Computed values

r²SCAN run on Ba1 S3 Ti1 (space group #12) (remark: without LO-TO splitting) finished: highest optical phonon frequency at Γ = 413 cm⁻¹; vs observed: Ba1 S3 Ti1 (hexagonal room-temperature phase, P63cm): highest zone-centre phonon = 385 cm⁻¹ (300 K, polarized Raman)
MACE-MPA-0 (machine-learned potential) run on Mg2 O4 V1 (space group #12) finished: VRH shear modulus G = 42.13 GPa, Young's modulus E in the Hill approximation = 113.3 GPa, ν (Hill average) = 0.345, polycrystalline longitudinal sound velocity = 7.391 km/s, transverse wave speed cT in a polycrystalline solid = 3.595 km/s, Debye temperature from elastic constants = 526.7 K
GGA-PBEsol run on 2H-YCuO2 (space group P63/mmc), at 10 GPa finished: V/N = 14.0 Å3/atom
PET-MAD-S 1.6 (machine-learned potential) run on Ag1 Mg1 Zr1 (space group #194) finished: heat of formation = -0.07 eV per atom
HSE run on Cr1 Ir1 Ru5 Ti1 (space group #38), at 16 GPa finished: theoretical energy band gap = 0.00 eV
r2SCAN+rVV10 run on S4 Sn2 Te2 Zr1 (space group #156) (remark: without LO-TO splitting) finished: highest optical phonon frequency at Γ = 329 cm⁻¹
GAM run on Al1 Ga1 Y1 (space group #187) (remark: doubtful: it relaxed to a cell whose proportions differ from the given one's by over 8%) finished: heat of formation = -0.47 eV per atom
r2SCAN+rVV10 run on Mo2 Te8 Ti1 W1 (space group #25), at 1.5 GPa finished: V/N = 25.0 Å3/atom
GGA-PBEsol run on Au1 B2 Ti2 (space group #65) finished: frequency of the lowest Γ-point optical mode (negative values denote imaginary frequencies) = 129.4 cm⁻¹, electron-phonon coupling parameter = 0.278, conduction-electron mean free path at 300 K = 10.69 nm
r²SCAN run on Cu2 Hg1 S2 Se1 Si1 Te1 (space group #8) finished: V/N = 22.2 Å3/atom
LDA run on GeSi9C2 (space group Pmm2) finished: D(E) averaged from about 0.4 eV below to about 0.4 eV above EF = 0.069 states/eV per atom
MACE-MPA-0 (machine-learned potential) run on N4 O2 Ti1 Zr3 (space group #8) finished: Debye temperature from elastic constants = 529.1 K
optB88-vdW run on Al1 As2 Ga2 In1 N2 (space group #6) finished: D(E) averaged from about 0.4 eV below to about 0.4 eV above EF = 0.040 states/eV per atom
r2SCAN+D3(BJ)-ATM run on Hf1 Mg1 Zn4 (space group #191) finished: heat of formation = -0.24 eV per atom
GGA-PBEsol run on Mg1 Pb4 Se5 (space group #160) finished: V/N = 34.5 Å3/atom
HSE run on Ge1 Ni10 Si1 (space group #2) finished: magnetic moment = 0.54 μ_B/atom